{"formula": "MnTiO3", "sg": "R3c", "case": "at 8 GPa", "xc": "r2SCAN", "remark": "doubtful", "hole effective mass (harmonic mean over directions) [m_0]": 4.338}
{"formula": "MgScGe2", "sg": "Amm2", "case": "(001)-plane biaxial strain: +1.6%, cell clamped out of plane", "xc": "PBEsol", "average nearest-neighbour interatomic distance [Å]": 2.681, "shortest bond length from Sc to its first coordination sphere [Å]": 2.782, "longest Sc bond length in the first coordination shell [Å]": 3.013}
{"formula": "delafossite CuAlO2", "sg": "R-3m", "observed": "volume 10.04 Å³/atom (diffraction)", "xc": "WC", "atomic volume [Å³ per atom]": 10.0}
{"formula": "GaAlN2", "sg": "P2/m", "xc": "PET-OMat-S (machine-learned potential)", "ΔH_f [eV/atom]": -0.24}
{"formula": "InBNP", "sg": "P3m1", "xc": "SCAN", "frequency of the lowest Γ-point optical mode (negative values denote imaginary frequencies) [1/cm]": 94.91}
{"formula": "SnPtS4", "sg": "P-3m1", "case": "+2.25% biaxial strain in the (0001) plane", "xc": "PBE+D3(BJ)", "hole effective mass (harmonic mean over directions) [m_0]": 0.907, "E_strained − E_unstrained [meV/atom]": 10.49, "average in-plane stress (tensile positive) [GPa]": 3.720}
{"formula": "Pb3S2Se", "sg": "P-3m1", "xc": "PET-MAD-S 1.6 (machine-learned potential)", "atomic volume [Å³ per atom]": 27.7}
{"formula": "HgZnS2", "sg": "Cm", "case": "uniaxial strain ∥ [010]: +3%", "xc": "HSE06@PBE", "calculated E_g^dir [eV]": 1.520}
{"formula": "ScPO4", "sg": "I-4", "xc": "PBEsol", "remark": "doubtful", "hole effective mass (harmonic mean over directions) [m_0]": 1.998, "stiffness matrix element C11 [GPa]": 57.95, "stiffness matrix element C12 [GPa]": 13.52, "stiffness matrix element C13 [GPa]": 29.15, "stiffness matrix element C33 [GPa]": 51.95, "isotropic Poisson ratio (VRH)": 0.323}
{"formula": "half-Heusler DyPtBi", "case": "under biaxial strain of -1.5% in the (001) plane", "xc": "PBE", "atomic volume [Å³ per atom]": 25.6}
{"formula": "SrO", "case": "two-dimensional crystal", "xc": "PBE", "conduction band minimum below the vacuum level [eV]": 1.28}
{"formula": "Cu6GaBi", "sg": "P-6m2", "case": "-1% biaxial strain in the (0001) plane", "xc": "PET-OMat-S (machine-learned potential)", "E_strained − E_unstrained [meV/atom]": 0.895, "average in-plane stress (tensile positive) [GPa]": -1.000}